crystal  space group  case  method  remark  result  measured
Cu1 Ni1 S2  P-4m2, #115  -  rVV10  -  density of states N(E) averaged over approximately E_F ± 0.4 eV 1.060 states/eV per atom; modulus of rigidity (Hill average) 13.00 GPa; VRH Young's modulus 34.81 GPa; elastic stiffness constant C11 76.57 GPa; elastic stiffness constant C12 29.17 GPa; elastic stiffness constant C13 22.04 GPa  -
Ag6 Ba1 Mg4 Sr1  P6/mmm, #191  biaxially strained by +4.5% in the (10-10) plane, cell otherwise fixed  r2SCAN  -  density of states N(E) averaged over approximately E_F ± 0.4 eV 0.450 states/eV per atom; average in-plane stress (tensile positive) 4.163 GPa  -
NiGe2  Pnnm  -  HSE06  -  density of states N(E) averaged over approximately E_F ± 0.4 eV 0.273 states/eV per atom; modulus of rigidity (Hill average) 61.93 GPa; VRH Young's modulus 159.0 GPa; highest Gamma-point phonon wavenumber of the calculated cell 277.1 cm^-1; Poisson's ratio (Voigt–Reuss–Hill average) 0.283; longitudinal wave speed c_L in a polycrystal 5.253 km s⁻¹  -
AlB2-type TiB2  P6/mmm  -  rSCAN  -  density of states N(E) averaged over approximately E_F ± 0.4 eV 0.136 states/eV per atom  -
Al1 Ge1 Hf2 Si1  Cm, #8  -  PBEsol  -  density of states N(E) averaged over approximately E_F ± 0.4 eV 0.386 states/eV per atom; highest Gamma-point phonon wavenumber of the calculated cell 427.3 cm^-1; Hf2AlSi2–Hf2AlGe2 mixing energy (Immm endmembers as reference) 4.395 meV per atom  -
Sn2Se3Te  P-6m2  -  rMS-RPBEl  doubtful  density of states N(E) averaged over approximately E_F ± 0.4 eV 0.430 states/eV per atom  -
Fe1 Ru1 Sc2  P4/mmm, #123  -  HSE06  -  density of states N(E) averaged over approximately E_F ± 0.4 eV 0.379 states/eV per atom; spin polarization P close to the Fermi level 14.56 %; largest on-site spin moment 3.101 μB  -
Ga4 Mn1  Im-3m, #229  biaxially strained by +2% in the (111) plane, cell otherwise fixed  rMS-RPBEl  -  density of states N(E) averaged over approximately E_F ± 0.4 eV 0.279 states/eV per atom; largest on-site spin moment 1.765 μB  Ga4 Mn1 (Im-3m): ordered moment = 0.8 μB (for Mn, at 1.5 K, by neutron powder diffraction, on a polycrystal)
Ni3 Ru1 Si8  Pm-3m, #221  (001) in-plane biaxial strain of +2.4%  HSE06  -  density of states N(E) averaged over approximately E_F ± 0.4 eV 0.178 states/eV per atom  -
Hf1 Mn3 Ti2 V6  Immm, #71  biaxially strained by -3.6% in the (001) plane, cell otherwise fixed  r2SCAN  -  density of states N(E) averaged over approximately E_F ± 0.4 eV 0.921 states/eV per atom; E_strain 51.19 meV per atom; average in-plane stress (tensile positive) -18.12 GPa  -
As4 B5 In2 P3  R3m, #160  -  LDA  -  density of states N(E) averaged over approximately E_F ± 0.4 eV 0.226 states/eV per atom  -
GaAl6N4As3  R3m  -  r2SCAN  -  density of states N(E) averaged over approximately E_F ± 0.4 eV 0.103 states/eV per atom  -
La6 P2 S3 Se1  C2, #5  -  PBEsol  -  density of states N(E) averaged over approximately E_F ± 0.4 eV 0.455 states/eV per atom; highest Gamma-point phonon wavenumber of the calculated cell 270.3 cm^-1; La3PSe2–La3PS2 mixing energy (Immm endmembers as reference) 2.775 meV per atom  -
S5 Se5 V4 Zr1  P3m1, #156  -  PBEsol+SOC  -  density of states N(E) averaged over approximately E_F ± 0.4 eV 0.660 states/eV per atom; largest on-site spin moment 1.097 μB; maximum on-site orbital magnetic moment (absolute value) 0.013 μB  -
ZrNb4VN6  R3  -  LDA (VWN)  -  density of states N(E) averaged over approximately E_F ± 0.4 eV 0.333 states/eV per atom  -
rock-salt GaTe  Fm-3m  -  OFR2  -  density of states N(E) averaged over approximately E_F ± 0.4 eV 0.359 states/eV per atom  -
O9 Y1 Zr4  P1, #1  external pressure of 2.5 GPa  MS-PBEl  -  density of states N(E) averaged over approximately E_F ± 0.4 eV 0.283 states/eV per atom  -
Au1 Cr3 Ir2 Zr6  Cmmm, #65  -  PBEsol  -  density of states N(E) averaged over approximately E_F ± 0.4 eV 0.815 states/eV per atom; spin polarization P close to the Fermi level -25.88 %; modulus of rigidity (Hill average) 57.57 GPa; VRH Young's modulus 154.8 GPa; largest on-site spin moment 0.856 μB; Poisson's ratio (Voigt–Reuss–Hill average) 0.344  -
Ge4 Hf1 Lu1  Pm, #6  -  r2SCAN  -  density of states N(E) averaged over approximately E_F ± 0.4 eV 0.269 states/eV per atom; highest Gamma-point phonon wavenumber of the calculated cell 245.5 cm^-1  -
Ba2 Br5  Ibam, #72  -  vdW-DF-cx  -  density of states N(E) averaged over approximately E_F ± 0.4 eV 0.220 states/eV per atom  -
Sc6AlGaSi4  C2/m  +1.6% biaxial strain in the (001) plane, other dimensions held  r2SCAN  -  density of states N(E) averaged over approximately E_F ± 0.4 eV 0.522 states/eV per atom; E_strain 7.496 meV per atom; average in-plane stress (tensile positive) 3.830 GPa  -
Ge7 Pb2 Si3  P3m1, #156  -  r²SCAN+rVV10  -  density of states N(E) averaged over approximately E_F ± 0.4 eV 0.154 states/eV per atom  -
Ag2 In1 Sc3  P4/mmm, #123  -  HISS  -  density of states N(E) averaged over approximately E_F ± 0.4 eV 0.487 states/eV per atom  -
ZnInAl3  Cm  -  HSE06  -  density of states N(E) averaged over approximately E_F ± 0.4 eV 0.348 states/eV per atom  -
4H(a)-TaSe2  -  biaxially strained by -3% in the (0001) plane, cell otherwise fixed  LDA  -  density of states N(E) averaged over approximately E_F ± 0.4 eV 0.665 states/eV per atom  -
HfSnS2Se2  P-1  -  r²SCAN+D3(BJ)  -  density of states N(E) averaged over approximately E_F ± 0.4 eV 0.134 states/eV per atom  -
Au3 Cu1 In8  Pm-3m, #221  -  r2SCAN  -  density of states N(E) averaged over approximately E_F ± 0.4 eV 0.302 states/eV per atom; highest Gamma-point phonon wavenumber of the calculated cell 161.1 cm^-1  -
Sc2AgP2O  C2/m  -  AM05  -  density of states N(E) averaged over approximately E_F ± 0.4 eV 0.115 states/eV per atom  -
S2 Se6 Sn2 W1 Zr1  C2/m, #12  -  r²SCAN+D3(BJ)-ATM  -  density of states N(E) averaged over approximately E_F ± 0.4 eV 0.405 states/eV per atom  -
Nb1 Pd8 Pt2 Ta1  C2/m, #12  -  HSE06  -  density of states N(E) averaged over approximately E_F ± 0.4 eV 0.418 states/eV per atom; highest Gamma-point phonon wavenumber of the calculated cell 215.5 cm^-1; NbPtPd4–TaPtPd4 mixing energy (Cmmm endmembers as reference) 0.007 meV per atom  -
Pd8 S1 Te1  P-4, #81  -  r²SCAN+SOC  -  density of states N(E) averaged over approximately E_F ± 0.4 eV 0.512 states/eV per atom; Pd4S–Pd4Te mixing energy (P-421c endmembers as reference) 2.675 meV per atom  -
Ag1 In1 La6 Zn4  I4/mmm, #139  +2.4% uniaxial deformation along [001], cell otherwise fixed  r2SCAN  -  density of states N(E) averaged over approximately E_F ± 0.4 eV 0.934 states/eV per atom; E_strain 3.300 meV per atom; uniaxial stress (tension positive) 1.517 GPa  -